{"formula": "Ba2TiTaO6", "sg": "P4/mmm, no. 123", "xc": "rev-vdW-DF2", "density of states within about 0.2 eV of the Fermi energy [states/eV per atom]": 0.235}
{"formula": "Ge2ZrNbO6", "sg": "P4/mmm, no. 123", "xc": "SevenNet-0 (machine-learned potential)", "remark": "without LO-TO splitting", "highest phonon wavenumber at q = 0 (without LO–TO splitting) [1/cm]": 762}
{"formula": "AgCuCl2", "sg": "R-3m, no. 166", "case": "at 4 GPa", "xc": "PBEsol", "change in cell volume [%]": -5.447}
{"formula": "MoCrS2Se2", "sg": "P3m1", "case": "+1.2% biaxial strain in the (0001) plane", "xc": "LDA", "calculated band-gap energy [eV]": 0.00}
{"formula": "Sc2AlN3", "sg": "C2/m, no. 12", "xc": "PBE", "hole effective mass (harmonic mean over directions) [m₀]": 0.424}
{"formula": "Al3N2P", "sg": "Imm2, no. 44", "xc": "PET-OMat-S (machine-learned potential)", "V/N [Å3/atom]": 13.3}
{"formula": "VWCN", "sg": "Pmm2, no. 25", "xc": "LDA", "calculated band-gap energy [eV]": 0.00}
{"formula": "KLiBi2O6", "sg": "R32, no. 155", "xc": "PBE", "V/N [Å3/atom]": 14.7}
{"formula": "AsI3", "sg": "R-3, no. 148", "case": "at 1 GPa", "xc": "PBEsol+D3", "electron effective mass [m₀]": 0.44}
{"formula": "LiCoPO4", "sg": "I-4, no. 82", "xc": "PET-OMat-S (machine-learned potential)", "remark": "doubtful: it includes the strain energy of another functional's geometry", "structural energy difference relative to the Pnma form [meV/atom]": -35.58}
{"formula": "Nb2CN", "sg": "R-3m, no. 166", "case": "(10-10) in-plane biaxial strain of +1%, no out-of-plane cell relaxation", "xc": "LDA", "density of states within about 0.2 eV of the Fermi energy [states/eV per atom]": 0.317, "average band velocity magnitude at EF [10⁵ m/s]": 7.253}
{"formula": "TiZr2TaSe8", "sg": "C2/m, no. 12", "case": "biaxially strained by -0.75% in the (100) plane", "xc": "PBEsol", "remark": "doubtful: the average over energy may be far from the value at the Fermi level itself, and can even change the other way", "density of states within about 0.4 eV of the Fermi energy [states/eV per atom]": 0.359}
{"formula": "MnNiCoPd", "sg": "P4mm", "xc": "vdW-DF-C09", "magnetic moment per atom [μB/atom]": 1.61}
{"formula": "MnFePtNi5", "sg": "Immm, no. 71", "case": "uniaxially strained by +1% along [001]", "xc": "PBEsol", "magnetic moment per atom [μB/atom]": 1.20}
{"formula": "DyFe9Ge4", "sg": "I4/mcm", "xc": "PBE", "V/N [Å3/atom]": 13.6}
{"formula": "Sc5InN6", "sg": "C2/m", "case": "+2% biaxial strain in the (001) plane", "xc": "PBEsol", "unit-cell parameter a [Å]": 16.81, "b-axis lattice constant [Å]": 3.251, "cell length c [Å]": 5.469, "D_calc [g/cm3]": 5.012, "average distance from each atom to its closest neighbor [Å]": 2.213, "minimum distance from Sc to its nearest neighbors [Å]": 2.180}
{"formula": "Au6In4SnBi", "sg": "C2/m, no. 12", "case": "biaxially strained by -3.6% in the (010) plane", "xc": "PBE", "calculated band-gap energy [eV]": 0.00}
{"formula": "AuCuSn2", "sg": "P-3m1, no. 164", "case": "biaxially strained by -1.6% in the (10-10) plane", "xc": "PET-MAD-S 1.6 (machine-learned potential)", "energy difference ΔE with respect to the unstrained lattice [meV/atom]": 3.776, "mean in-plane stress (negative in compression) [GPa]": -1.854}
{"formula": "RuCoSi4", "sg": "R-3m, no. 166", "xc": "PBEsol", "density of states within about 0.2 eV of the Fermi energy [states/eV per atom]": 0.345}
{"formula": "BaSrHfTiO6", "sg": "P4/nmm", "case": "on the lattice of BaSrHfZrO6", "xc": "PBEsol", "average distance from each atom to its closest neighbor [Å]": 2.198, "⟨dNN⟩ (Ti site, 6-fold coordination) [Å]": 2.040}
{"formula": "Zr3Ge3N8", "sg": "R3, no. 146", "xc": "MACE-MPA-0 (machine-learned potential)", "remark": "without LO-TO splitting", "highest phonon wavenumber at q = 0 (without LO–TO splitting) [1/cm]": 632}
{"formula": "LiSbO2", "sg": "P3m1, no. 156", "case": "at 2 GPa", "xc": "PBE+D3(BJ)", "hole effective mass (harmonic mean over directions) [m₀]": 0.315}
{"formula": "In3N2As", "sg": "Imm2, no. 44", "xc": "PBEsol", "density of states within about 0.2 eV of the Fermi energy [states/eV per atom]": 0.102}
{"formula": "galena (PbS)", "experimental value": "shear modulus 33 GPa (cubic, polycrystal, 293 K, isotropic average from single-crystal data), Young's modulus 70.2 GPa (rock salt, ultrasonic sound velocity), C11 127 GPa (rock salt, 300 K), C12 29.8 GPa (galena, single crystal, 298 K), C44 23 GPa (300 K)", "xc": "LDA", "shear modulus (VRH average) [GPa]": 36.14, "E_VRH [GPa]": 91.67, "elastic stiffness c11 [GPa]": 164.6, "elastic stiffness c12 [GPa]": 16.55, "elastic stiffness c44 [GPa]": 21.36}
{"formula": "Cd2SSe", "sg": "R-3m, no. 166", "case": "in the unit cell of Hg2SSe", "xc": "WC", "remark": "doubtful", "density of states within about 0.2 eV of the Fermi energy [states/eV per atom]": 0.119}
{"formula": "Ge2STe", "sg": "Cm, no. 8", "case": "at 2 GPa", "xc": "r2SCAN", "longest S–neighbour distance in the first coordination sphere [Å]": 2.541, "change in cell volume [%]": -5.957}
{"formula": "BiTeI", "case": "two-dimensional (2D) nanosheet, under an in-plane biaxial strain of +0.75%", "xc": "PBE", "average distance from each atom to its closest neighbor [Å]": 3.149, "distance between the outermost atomic planes [Å]": 3.741, "minimum distance from I to its nearest neighbors [Å]": 3.291, "longest I–neighbour distance in the first coordination sphere [Å]": 3.291}
{"formula": "4H-ZnS", "sg": "P63mc, no. 186", "experimental value": "band gap 3.85 eV (4H)", "xc": "LDA", "calculated lowest direct bandgap [eV]": 2.433}
{"formula": "MnZn2S3", "sg": "I-4m2, no. 119", "xc": "r²SCAN+rVV10", "magnetic moment per atom [μB/atom]": 0.00}
{"formula": "Ni2GeSi", "sg": "Pmn21, no. 31", "xc": "LDA", "density of states within about 0.2 eV of the Fermi energy [states/eV per atom]": 0.247}
{"formula": "B2 LiMg", "case": "at 1.5 GPa", "xc": "r2SCAN", "V/N [Å3/atom]": 19.3}
{"formula": "PbFe2SnO6", "sg": "R3, no. 146", "xc": "PBEsol", "maximum site-projected spin moment [μ_B]": 3.709, "hole effective mass (harmonic mean over directions) [m₀]": 1.689}